Simulation summary

When NaClO4 (Cmcm) is measured, the formation enthalpy is -383.3 kJ/mol (298.15 K, evaluated thermochemical table).
Q: What does PBE0 give for NaClO4 (sodium perchlorate) in F-43m, No. 216?
A: The E_form is -0.44 eV per atom.

Q: What does r2SCAN give for CsBeAs in P63/mmc?
A: The E_form is -0.46 eV per atom.

Q: What does r2SCAN give for Mn5SiB2 in I4/mcm, No. 140?
A: The E_form is -0.35 eV per atom.

Task: estimate the r2SCAN result for LuB2C2 in Pbam, No. 55 (no spin).
Answer: E_form -0.51 eV per atom

Q: What does r2SCAN give for Ba4BiAsO in I4mm?
A: The E_form is -1.75 eV per atom.

Experimentally, MgH2 (P42/mnm) has a formation enthalpy of -76.1 kJ/mol (298 K).
Q: What does r2SCAN give for MgH2 (magnesium hydride) in P4/nmm, No. 129?
A: The E_form is -0.15 eV per atom.

Task: estimate the r2SCAN+U result for RbInTiF6 in F-43m.
Answer: E_form -3.16 eV per atom

Q: What does r2SCAN+rVV10 give for Ga2TeS2 in I41md, No. 109?
A: The E_form is -0.69 eV per atom.

Q: What does r2SCAN give for Ti4Co2AgIn4 in P2/m, No. 10?
A: The E_form is -0.25 eV per atom.

Q: What does PBE give for Fe5Sn3 in Cmcm, No. 63?
A: The E_form is 0.06 eV per atom.

Q: What does PBE give for ScNbN2 in P63/mmc, No. 194?
A: The E_form is -1.64 eV per atom.

Q: What does r2SCAN+rVV10 give for Hf2TaTc in P4mm?
A: The E_form is -0.23 eV per atom.

Task: estimate the r2SCAN+U result for SrNdFeO4 in I4mm, No. 107.
Answer: E_form -2.88 eV per atom

Task: estimate the r2SCAN+U result for CuVF6 in P4/mmm, No. 123.
Answer: E_form -2.49 eV per atom

Task: estimate the r2SCAN+rVV10 result for K2LiAs3Te3O18 in P321, No. 150.
Answer: E_form -1.43 eV per atom

Q: What does r2SCAN+rVV10 give for Cs2InIO6 in R-3m?
A: The E_form is -1.28 eV per atom.